First-principles data

compound & symmetry & theory & volume [Å³/atom] & expt. \\
\hline
orthorhombic Ru$_{7}$PtB$_{16}$ & Imm2, No. 44 & r²SCAN & 9 & - \\
monoclinic BaCa$_{4}$Pt$_{2}$In & C2/m, No. 12 & r²SCAN & 30 & - \\
monoclinic Zn$_{2}$P$_{2}$S$_{6}$ & C2/m, No. 12 & HSE & 23 & - \\
anatase-type ZrO$_{2}$ & - & r²SCAN & 14 & ZrO2 (P21/c): volume = 11.70 Å³/atom (diffraction) \\
Nb4Pt4In3Ga & Pmm2 & r2SCAN+rVV10 & 17 & - \\
trigonal Hf$_{2}$Hg$_{3}$N & P-3m1, No. 164 & r²SCAN & 19 & - \\
Fe3NiPt2 & C2/m & r²SCAN & 13 & - \\
LaPd3S4 & Pm-3n & r²SCAN & 19 & - \\
orthorhombic Si$_{7}$C$_{5}$ & Pmc2$_{1}$, No. 26 & HSE & 11 & - \\
monoclinic Be$_{2}$Sc$_{2}$Al$_{4}$O$_{11}$ & C2/c, No. 15 & r²SCAN & 9 & - \\
wolframite-type GaTaO$_{4}$ & - & r²SCAN & 11 & - \\
LiSr2Mg2AlN4 & P21/c & r²SCAN & 14 & - \\
trigonal TlInW$_{2}$O$_{8}$ & P-3m1, No. 164 & r2SCAN+rVV10 & 18 & - \\
MoN2 & R-3m & r2SCAN+rVV10 & 9 & - \\
Au5Bi2Sb4 & C2/c & r2SCAN+D4 & 25 & - \\
Pd5B2 & C2/c & r²SCAN & 12 & volume = 12.26 Å³/atom (diffraction) \\
cubic Rh$_{2}$ZnIn & Fm-3m, No. 225 & r2SCAN+rVV10 & 15 & - \\
delafossite PrCuO$_{2}$ & - & r²SCAN & 18 & volume = 17.34 Å³/atom (diffraction) \\
monoclinic Zn$_{8}$In$_{7}$AlS$_{16}$Cl$_{8}$ & P2, No. 3 & HSE & 25 & - \\
orthorhombic BaCu$_{4}$Se$_{3}$ & Cmcm, No. 63 & r²SCAN & 20 & - \\
cubic TaRu$_{3}$C & Pm-3m, No. 221 & r²SCAN & 13 & - \\
BiMg2O2(PO4) & Cmcm & r2SCAN+rVV10 & 12 & BiMg2O2(PO4) (Pnma): volume = 12.25 Å³/atom (diffraction) \\
Li3Nb4O8 & P-3m1 & r²SCAN & 10 & - \\
hexagonal BaLa$_{2}$O$_{4}$ & P6$_{3}$mc, No. 186 & r2SCAN+rVV10 & 18 & - \\